AlZrY (space group P4/nmm) by HSE12s+SOC => calculated energy band gap 0.00 eV
Ga₂BaPo₄ (space group I422) by PBEsol => calculated energy band gap 0.00 eV
Ga2AlAs3 (space group C2221) by DD-RSH-CAM => calculated energy band gap 1.88 eV
AlGaAsSb (space group Pmc2₁) by SCAN0 => calculated energy band gap 1.65 eV
Ni₃LaSi (space group P4mm) by HSE06 => calculated energy band gap 0.00 eV
AlGaInSb₃ (space group Pmm2) by r2SCAN => calculated energy band gap 0.59 eV
YNbO₄ (yttrium orthoniobate) (space group I4₁/amd), +3% shear strain between [100] and [001] by rMGGAC => calculated energy band gap 4.75 eV; vs measured: unstrained YNbO4 (C2/c): band gap = 4.1 eV (powder, absorption edge and luminescence excitation)
PbTe (lead(II) telluride) (space group P4₂/mnm), on the lattice of HgTe by HSE06 => calculated energy band gap 0.00 eV; vs measured: unstrained PbTe (NaCl type, Fm-3m): band gap = 0.29 eV (at L)